First-principles data

formula; symmetry; method; remark; result; measured
hcp Sc; P63/mmc; r²SCAN+rVV10; -; "unit cell dimension a 3.278 Å; unit-cell edge length c 5.316 Å"; a = 3.31, c = 5.25 Å (hcp (A3))
monazite samarium phosphate; -; HSE06; of the electrons alone, at long wavelengths; "refractive index 1.78; birefringence 0.0651"; -
tetragonal Ag1 Te2 Tl1; I-4m2; HSE06; -; heat of formation -0.04 eV per atom; formation enthalpy -62.1 kJ/mol (298 K, EMF)
zircon-type LuPO4; I41/amd; SCAN; -; bulk modulus B0 171 GPa; bulk modulus 169.3 GPa (Hill average of elastic constants measured by Brillouin scattering)